DFT results

At the r²SCAN level, TaVO$_{5}$ (Cmmm, orthorhombic) shows a cell parameter a of 7.278 angstrom, a b-axis length of 9.161 angstrom, a c lattice constant of 7.177 angstrom, a volumetric mass density of 4.329 g/cm^3, an average nearest-neighbor distance ⟨d$_{NN}$⟩ of 1.827 angstrom and a minimum distance from O to its nearest neighbors of 1.782 angstrom. At the GGA-PBEsol level, zirconium disulfide (ZrS$_{2}$) (Fm$\bar{3}$m, cubic) shows a cell parameter a of 6.183 angstrom, a volumetric mass density of 4.365 g/cm^3 and an average nearest-neighbor distance ⟨d$_{NN}$⟩ of 2.677 angstrom. Measurements on ZrS2 (hexagonal, P-3m1) find a density of 3.82 g/cm³ (298 K). At the PBE+U level, Cs$_{2}$K$_{4}$Mn$_{2}$O$_{7}$ (Pc, monoclinic) shows a cell parameter a of 6.897 angstrom, a b-axis length of 9.240 angstrom, a c lattice constant of 12.04 angstrom and a lattice angle β of the conventional cell of 123.9 degrees. According to GGA-PBEsol, Ca$_{5}$As$_{3}$H (P6$_{3}$/mcm, hexagonal) has a cell parameter a of 8.391 angstrom, a c lattice constant of 6.537 angstrom, a volumetric mass density of 3.550 g/cm^3, an average nearest-neighbor distance ⟨d$_{NN}$⟩ of 2.812 angstrom, a minimum distance from Ca to its nearest neighbors of 2.639 angstrom and a longest center-to-vertex distance in the Ca coordination polyhedron of 3.612 angstrom. At the GGA-PBEsol level, PrNi$_{2}$B$_{2}$C (I4/mmm, tetragonal) (-1.2% biaxial strain in the (110) plane) shows a cell parameter a of 3.591 angstrom, a c lattice constant of 9.946 angstrom, a volumetric mass density of 7.560 g/cm^3, an average nearest-neighbor distance ⟨d$_{NN}$⟩ of 1.848 angstrom, a minimum distance from B to its nearest neighbors of 1.490 angstrom and a longest center-to-vertex distance in the B coordination polyhedron of 1.490 angstrom. Experiment gives unstrained PrNi2B2C (I4/mmm) a = 3.707 Å (polycrystal, 295 K, neutron powder diffraction). At the r²SCAN level, RbAgIn$_{2}$Br$_{8}$ (P$\bar{1}$, triclinic) (at 2 GPa) shows a cell parameter a of 6.800 angstrom, a b-axis length of 7.247 angstrom, a c lattice constant of 7.260 angstrom, a volumetric mass density of 5.028 g/cm^3, an average nearest-neighbor distance ⟨d$_{NN}$⟩ of 2.689 angstrom and a minimum distance from In to its nearest neighbors of 2.553 angstrom. According to r²SCAN, HfTi$_{3}$Si$_{4}$ (Pmmm, orthorhombic) has a cell parameter a of 3.694 angstrom, a b-axis length of 3.832 angstrom, a c lattice constant of 8.570 angstrom, a volumetric mass density of 5.946 g/cm^3, an average nearest-neighbor distance ⟨d$_{NN}$⟩ of 2.661 angstrom and a minimum distance from Hf to its nearest neighbors of 2.661 angstrom. According to GGA-PBEsol, Pb$_{2}$TiSnO$_{6}$ (Pmm2, orthorhombic) (+2% biaxial strain in the (100) plane) has a cell parameter a of 3.941 angstrom, a b-axis length of 8.094 angstrom, a c lattice constant of 4.228 angstrom, a volumetric mass density of 8.334 g/cm^3, an average nearest-neighbor distance ⟨d$_{NN}$⟩ of 2.053 angstrom and a minimum distance from Ti to its nearest neighbors of 1.762 angstrom. According to GGA-PBE, LaHF (F$\bar{4}$3m, cubic) (at 12 GPa) has a cell parameter a of 5.568 angstrom, a volumetric mass density of 6.113 g/cm^3, an average nearest-neighbor distance ⟨d$_{NN}$⟩ of 2.411 angstrom and a La-site bond length averaged over the 8 nearest neighbours of 2.411 angstrom. At the PBE+D3(BJ) level, SnSSe (P2$_{1}$/m, monoclinic) (-0.8% biaxial strain in the (100) plane) shows a cell parameter a of 5.965 angstrom, a b-axis length of 3.727 angstrom, a c lattice constant of 6.441 angstrom, a volumetric mass density of 5.328 g/cm^3, an average nearest-neighbor distance ⟨d$_{NN}$⟩ of 2.625 angstrom and a minimum distance from Sn to its nearest neighbors of 2.586 angstrom. At the GGA-PBEsol level, Sc$_{2}$BiO$_{4}$Cl (P4/mmm, tetragonal) shows a cell parameter a of 3.885 angstrom, a c lattice constant of 9.240 angstrom, a volumetric mass density of 4.743 g/cm^3 and an average nearest-neighbor distance ⟨d$_{NN}$⟩ of 2.152 angstrom. According to GGA-PBE, Y2GaSn2As (Amm2) (-0.8% uniaxial strain along [100]) has a cell parameter a of 6.118 angstrom, a b-axis length of 4.424 angstrom, a c lattice constant of 10.70 angstrom, a volumetric mass density of 6.423 g/cm^3, an average nearest-neighbor distance ⟨d$_{NN}$⟩ of 2.973 angstrom and a minimum distance from Y to its nearest neighbors of 2.932 angstrom. According to rev-vdW-DF2, GeBiSbTe4 (R3m, rhombohedral) has a cell parameter a of 4.322 angstrom, a c lattice constant of 41.34 angstrom, a volumetric mass density of 6.809 g/cm^3, an average nearest-neighbor distance ⟨d$_{NN}$⟩ of 3.023 angstrom, a minimum distance from Bi to its nearest neighbors of 3.091 angstrom and a longest center-to-vertex distance in the Bi coordination polyhedron of 3.221 angstrom. At the r²SCAN level, galena (lead sulfide) (Fm$\bar{3}$m, cubic) shows a cell parameter a of 5.974 angstrom, a volumetric mass density of 7.455 g/cm^3 and an average nearest-neighbor distance ⟨d$_{NN}$⟩ of 2.987 angstrom. Experiment gives it a = 5.93 Å (powder X-ray diffraction) and a density of 7.5 g/cm³ (cubic, 299 K). According to PBE+D3(BJ), InGaSeTe (P$\bar{6}$m2, hexagonal) has a cell parameter a of 4.044 angstrom, a c lattice constant of 16.70 angstrom, a volumetric mass density of 5.491 g/cm^3, an average nearest-neighbor distance ⟨d$_{NN}$⟩ of 2.646 angstrom, a minimum distance from Se to its nearest neighbors of 2.561 angstrom and a longest center-to-vertex distance in the Se coordination polyhedron of 2.561 angstrom. According to r²SCAN, SbNbO$_{4}$ (P2$_{1}$/c, monoclinic) (started as P21/c) has a cell parameter a of 7.617 angstrom, a b-axis length of 5.384 angstrom, a c lattice constant of 8.360 angstrom, a volumetric mass density of 5.504 g/cm^3, an average nearest-neighbor distance ⟨d$_{NN}$⟩ of 1.915 angstrom and a lattice angle β of the conventional cell of 101.2 degrees. As measured, SbNbO4 (stibiocolumbite, Pna21) has a density of 5.728 g/cm³ (calculated from X-ray cell). According to r²SCAN, SiCO$_{4}$ (P2$_{1}$, monoclinic) has a cell parameter a of 4.357 angstrom, a b-axis length of 7.451 angstrom, a c lattice constant of 4.481 angstrom, a volumetric mass density of 2.718 g/cm^3, an average nearest-neighbor distance ⟨d$_{NN}$⟩ of 1.413 angstrom and a lattice angle β of the conventional cell of 119.0 degrees. At the PBE+D3(BJ) level, NbMoS$_{3}$Se (P3m1, trigonal) (+1% uniaxial strain along [1-100]) shows a cell parameter a of 3.280 angstrom, a c lattice constant of 12.06 angstrom, a volumetric mass density of 5.412 g/cm^3, an average nearest-neighbor distance ⟨d$_{NN}$⟩ of 2.453 angstrom, a minimum distance from Se to its nearest neighbors of 2.534 angstrom and a longest center-to-vertex distance in the Se coordination polyhedron of 2.542 angstrom. At the GGA-PBE level, PtPdGe$_{2}$ (Pmn2$_{1}$, orthorhombic) (+1% uniaxial strain along [100]) shows a cell parameter a of 3.731 angstrom, a b-axis length of 5.794 angstrom, a c lattice constant of 6.213 angstrom, a volumetric mass density of 11.05 g/cm^3, an average nearest-neighbor distance ⟨d$_{NN}$⟩ of 2.512 angstrom and a minimum distance from Pd to its nearest neighbors of 2.505 angstrom. At the PBE+U level, CaNiZnF$_{6}$ (P$\bar{3}$1c, trigonal) shows a cell parameter a of 5.299 angstrom and a c lattice constant of 9.855 angstrom. At the GGA-PBEsol level, Ir$_{2}$Pd$_{3}$ (Immm, orthorhombic) shows a cell parameter a of 2.720 angstrom, a b-axis length of 3.872 angstrom, a c lattice constant of 13.56 angstrom, a volumetric mass density of 16.37 g/cm^3, an average nearest-neighbor distance ⟨d$_{NN}$⟩ of 2.679 angstrom and a minimum distance from Ir to its nearest neighbors of 2.636 angstrom. According to DFT-LDA, Ni6SbTe2 (I4mm) (+2% biaxial strain in the (110) plane) has a cell parameter a of 3.731 angstrom, a c lattice constant of 19.05 angstrom, a volumetric mass density of 9.141 g/cm^3, an average nearest-neighbor distance ⟨d$_{NN}$⟩ of 2.515 angstrom, a minimum distance from Te to its nearest neighbors of 2.465 angstrom and a longest center-to-vertex distance in the Te coordination polyhedron of 2.696 angstrom. At the r²SCAN level, anti-CdCl2-type Cs2O (R-3m) (at 1 GPa) shows a cell parameter a of 4.146 angstrom, a c lattice constant of 19.16 angstrom, a volumetric mass density of 4.922 g/cm^3, an average nearest-neighbor distance ⟨d$_{NN}$⟩ of 2.832 angstrom, a minimum distance from O to its nearest neighbors of 2.832 angstrom and a longest center-to-vertex distance in the O coordination polyhedron of 2.832 angstrom. When Cs2O (R-3m) at ambient pressure is measured, the density is 4.68 g/cm³. When Cs2O (anti-CdCl2 type, R-3m) at ambient pressure is measured, a = 4.256, c = 18.99 Å (single crystal, single-crystal X-ray diffraction). According to PBE+D3(BJ), CdHg$_{3}$Br$_{8}$ (P$\bar{4}$2m, tetragonal) has a cell parameter a of 5.912 angstrom, a c lattice constant of 11.40 angstrom, a volumetric mass density of 5.640 g/cm^3, an average nearest-neighbor distance ⟨d$_{NN}$⟩ of 2.652 angstrom, a minimum distance from Br to its nearest neighbors of 2.633 angstrom and a longest center-to-vertex distance in the Br coordination polyhedron of 2.668 angstrom. At the GGA-PBE level, DyMn$_{2}$Ge (Pnma, orthorhombic) shows a cell parameter a of 7.387 angstrom, a b-axis length of 6.938 angstrom and a c lattice constant of 5.490 angstrom. According to GGA-PBEsol, Cd$_{2}$SiMoO$_{7}$ (Cm, monoclinic) has a cell parameter a of 6.618 angstrom, a b-axis length of 9.148 angstrom, a c lattice constant of 5.070 angstrom, a volumetric mass density of 5.067 g/cm^3, an average nearest-neighbor distance ⟨d$_{NN}$⟩ of 1.797 angstrom and a lattice angle β of the conventional cell of 100.2 degrees. At the GGA-PBE level, SnO2 (P6222) shows a cell parameter a of 6.034 angstrom, a c lattice constant of 6.646 angstrom, a volumetric mass density of 3.583 g/cm^3, an average nearest-neighbor distance ⟨d$_{NN}$⟩ of 1.951 angstrom and a minimum distance from Sn to any other atom of 1.951 angstrom. As measured, SnO2 (cassiterite, P42/mnm) has a density of 6.9 g/cm³ (specific gravity). At the PBE+D3(BJ) level, PbSiAs$_{2}$ (R3m, rhombohedral) (-1.5% biaxial strain in the (0001) plane) shows a cell parameter a of 3.820 angstrom, a c lattice constant of 26.13 angstrom, a volumetric mass density of 5.812 g/cm^3, an average nearest-neighbor distance ⟨d$_{NN}$⟩ of 2.470 angstrom, a minimum distance from As to its nearest neighbors of 2.336 angstrom and a longest center-to-vertex distance in the As coordination polyhedron of 2.445 angstrom. At the GGA-PBE level, InGaO$_{3}$ (R$\bar{3}$, rhombohedral) shows a cell parameter a of 5.305 angstrom, a c lattice constant of 14.31 angstrom, a volumetric mass density of 6.644 g/cm^3 and an average nearest-neighbor distance ⟨d$_{NN}$⟩ of 2.013 angstrom. At the PBE+U level, MnHgVO$_{4}$ (Cmcm, orthorhombic) shows a cell parameter a of 6.040 angstrom, a b-axis length of 9.376 angstrom and a c lattice constant of 6.787 angstrom. According to GGA-PBEsol, wurtzite ZnO (P63mc) has a cell parameter a of 3.232 angstrom, a c lattice constant of 5.216 angstrom, a volumetric mass density of 5.729 g/cm^3 and an average nearest-neighbor distance ⟨d$_{NN}$⟩ of 1.970 angstrom. Experiment gives it a = 3.249, c = 5.207 Å (wurtzite, 298 K, natural zincite) and a density of 5.68 g/cm³ (zincite, from specific gravity). According to PBE+D3(BJ), SbVSe$_{4}$ (P6$_{3}$/mmc, hexagonal) has a cell parameter a of 3.536 angstrom, a c lattice constant of 24.41 angstrom, a volumetric mass density of 6.141 g/cm^3 and an average nearest-neighbor distance ⟨d$_{NN}$⟩ of 2.654 angstrom.